{"formula": "MgFe2O4 (magnesium ferrite)", "sg": "Imma", "measured": "MgFe2O4 (spinel, Fd-3m): bulk modulus 170.5 GPa (300 K, powder XRD equation of state)", "xc": "r²SCAN", "bulk modulus B0 [GPa]": 183}
{"formula": "Sn3Ag2Sr", "sg": "P6/mmm", "case": "on the lattice of SrAg2Al3", "xc": "r²SCAN", "bulk modulus B0 [GPa]": 168}
{"formula": "GdSH", "sg": "P-6m2", "xc": "r²SCAN", "bulk modulus B0 [GPa]": 94}
{"formula": "MnCrV2", "sg": "Fm-3m", "xc": "rev-vdW-DF2", "bulk modulus B0 [GPa]": 244}
{"formula": "Ti3Co2RuSi3", "sg": "Cm", "xc": "PET-OMat-S (machine-learned potential)", "bulk modulus B0 [GPa]": 143}
{"formula": "ordered PbSe0.8Te0.2", "sg": "I4/m", "xc": "SOGGA", "bulk modulus B0 [GPa]": 53}
{"formula": "Rb2GeBr4", "sg": "I4/mmm", "xc": "PET-MAD-S 1.6 (machine-learned potential)", "bulk modulus B0 [GPa]": 18}
{"formula": "CuAuLaCa", "sg": "F-43m", "xc": "r²SCAN", "bulk modulus B0 [GPa]": 62}
{"formula": "CuSrS2", "sg": "P4/mmm", "xc": "GGA-PBEsol", "bulk modulus B0 [GPa]": 63}
{"formula": "Mo5Mn4Ta", "sg": "P4/mmm", "xc": "GGA-PBEsol", "bulk modulus B0 [GPa]": 233}
{"formula": "Pt3Ru", "sg": "Pm-3m", "xc": "WC", "bulk modulus B0 [GPa]": 306}
{"formula": "CdIn4S3", "sg": "P2/c", "xc": "PET-OMAD-S (machine-learned potential)", "bulk modulus B0 [GPa]": 51}
{"formula": "ordered Cs1.5K0.5AgAs", "sg": "Pm", "case": "on the lattice of Cs3KAg2P2", "xc": "PET-MAD-S 1.6+D3(BJ) (machine-learned potential)", "bulk modulus B0 [GPa]": 27}
{"formula": "AlCr3CoZnSe8", "sg": "R3m", "xc": "MACE-MPA-0 (machine-learned potential)", "remark": "not the ground state", "bulk modulus B0 [GPa]": 67}
{"formula": "Zn2Co3Si", "sg": "P-3m1", "xc": "PET-OMat-S (machine-learned potential)", "bulk modulus B0 [GPa]": 185}
{"formula": "In3Al3Se2S4", "sg": "P1", "xc": "GGA-PBEsol", "bulk modulus B0 [GPa]": 34}